Fe2 Li1 O3 (P2<sub>1</sub>, no. 4) by r²SCAN => net magnetic moment μ 0.00 μB per atom
NaB2F7 (R-3) by DD-r²SCANH => calculated band gap 16.04 eV
Hf1 Hg1 N2 (R-3m, no. 166) by HSE => calculated E<sub>g</sub> (direct) 2.42 eV
Al1 Li1 O2 (P6<sub>3</sub>/mmc, no. 194) by r²SCAN => net magnetic moment μ 0.00 μB per atom
EuCN2 (R-3m) by r²SCAN+rVV10 => ρ 4.90 g/cm^3, signed distance to the hull of all other phases (positive above) -110 meV atom⁻¹, cohesive energy 5.89 eV per atom, N(E<sub>F</sub>) 0.04 per eV per atom
Ag2 F9 Na2 (C2, no. 5) by r²SCAN => net magnetic moment μ 0.00 μB per atom
Hf1 Ni2 O4 (I4<sub>1</sub>/a, no. 88) by r²SCAN => net magnetic moment μ 0.00 μB per atom
F7 In1 Pb1 Zn1 (P1, no. 1) by HSE => volume per atom 14.3 Å^3/atom
N2 Sr1 Zn2 (P-3m1, no. 164) by AFQMC on cohesion (with the RPA's size correction) => cohesive energy from auxiliary-field quantum Monte Carlo 3.26 eV per atom, relative correlation contribution to the cohesive energy 60 %
BaPb3-type YAl<sub>3</sub> by r²SCAN => formation energy per atom -0.46 eV per atom [expt.: YAl3 (P63/mmc): formation enthalpy -185.6 kJ/mol (Calvet calorimetry)]
CaSn2F6 (Pmn21) by GGA-PBE => calculated band gap 4.40 eV
Ca1 Mo1 O3 (P2<sub>1</sub>/c, no. 14) by r²SCAN+U => formation energy per atom -2.63 eV per atom [expt.: Ca1 Mo1 O3 (Pnma): formation enthalpy -1238 kJ/mol, or -2.566 eV/atom]